With GGA-PBEsol, we obtain for CaCuO2 [P4/mmm] (+5.4% shear strain between [001] and [100]) a near-Fermi-level density of states (DOS, window half-width ≈ 0.2 eV) of 0.178 states/eV per atom, an average electron speed at the Fermi level of 6.613 10⁵ m/s, a total energy per atom referenced to zero strain of 4.211 meV per atom and a shear stress τ of 2.175 GPa. With r2SCAN meta-GGA, we obtain for NbAu6Ag [C2/m] (-3.6% uniaxial strain along [001]) a calculated bandgap of 0.00 eV. With HSE06 hybrid DFT, we obtain for Au6HfMn [C2/m] a calculated bandgap of 0.00 eV. With MGGAC, we obtain for beta-OPb [Pbcm] ((100) plane strained biaxially by +2.4%) a calculated bandgap of 2.52 eV. Experiment gives unstrained OPb (Pbcm) a band gap of 2.7 eV (at an unstated temperature). Calculations on BaNiO6SbSr [F-43m] with mBEEF yield a near-Fermi-level density of states (DOS, window half-width ≈ 0.2 eV) of 0.166 states/eV per atom. With GGA-PBEsol, we obtain for Ag3Co2Cu4In [Amm2] a magnetization M of 0.30 μB/atom. With GGA-PBEsol, we obtain for Co3Mn2Si [Cmmm] ((001) plane strained biaxially by +3%) a near-Fermi-level density of states (DOS, window half-width ≈ 0.4 eV) of 0.650 states/eV per atom, a spin polarization near the Fermi level of 60.19 %, a maximum spin magnetic moment on a single atom of 2.942 μB, a total energy per atom referenced to zero strain of 18.90 meV per atom and a mean in-plane stress σ_∥ (positive = tensile) of 9.018 GPa. With DFT-LDA, we obtain for AlGa6Mg [P4/mmm] (P = 10 GPa) a calculated bandgap of 0.00 eV. Calculations on Cu2SSiTe3Zn [Pc] (same cell size and shape as Cu2CdSiTe3S) with GGA-PBEsol yield a calculated lowest direct band-gap energy E_dir of 0.191 eV. With HSE06+D3(BJ), we obtain for SeZn [Fm-3m] (remark: doubtful: it includes the strain energy of another functional's geometry) a ΔE_f of -0.57 eV atom⁻¹. Experiment gives SeZn (stilleite, F-43m) a formation enthalpy of -39.1 kcal/mol, or -0.848 eV/atom (298 K). With MACE-MPA-0 (machine-learned potential), we obtain for Pd6CoAl2 [Fmmm] (remark: not the ground state) a volume per atom of 14.6 A^3/atom. Calculations on Ge2Te3 [P-31m] (+1.5% uniaxial strain along [0001]) with rev-vdW-DF2 yield a near-Fermi-level density of states (DOS, window half-width ≈ 0.2 eV) of 0.444 states/eV per atom, a total energy per atom referenced to zero strain of 0.538 meV per atom and a uniaxial stress (tension positive) of 0.422 GPa. Calculations on CH4 [I-43m] (P = 1 GPa) with optB88-vdW yield an electron band mass of 0.64 m_0. With MACE-MPA-0 (machine-learned potential), we obtain for Ga3Mn5 [I4/mcm] a ΔE_f of -0.03 eV atom⁻¹. With r2SCAN meta-GGA, we obtain for Cu2F4O2Ru [C2/m] a ΔE_f of -1.40 eV atom⁻¹. Calculations on Ge5Si3 [P-43m] with B3LYP yield a calculated bandgap of 1.45 eV. Calculations on Nb2SSeTe2 [P3m1] ((0001) plane strained biaxially by +0.5%) with DFT-LDA yield a near-Fermi-level density of states (DOS, window half-width ≈ 0.4 eV) of 0.771 states/eV per atom. With HSE06 hybrid DFT, we obtain for Cl3IIn2KTl [Pm] a calculated lowest direct band-gap energy E_dir of 2.817 eV. With r2SCAN meta-GGA, we obtain for W5MoN6 [P3m1] a volume per atom of 11.7 A^3/atom. With HISS, we obtain for V4Mn [I4/m] (remark: without LO-TO splitting) a highest optical phonon frequency at Γ of 357 cm-1. With r2SCAN+rVV10, we obtain for Ba4SSe3 [Cmmm] a volume per atom of 35.2 A^3/atom. Calculations on Co4Ni [Immm] (-0.8% biaxial strain in the (100) plane) with GGA-PBEsol yield a calculated bandgap of 0.00 eV. With rev-vdW-DF2, we obtain for C10H9BrClNO2 [P21] (P = 2 GPa) a calculated lowest direct band-gap energy E_dir of 3.746 eV. Calculations on Fe2Ni2Pt3 [Cm] ((010) plane strained biaxially by -3%) with PET-OMat-S (machine-learned potential) yield a total energy per atom referenced to zero strain of 25.91 meV per atom and a mean in-plane stress σ_∥ (positive = tensile) of -9.997 GPa.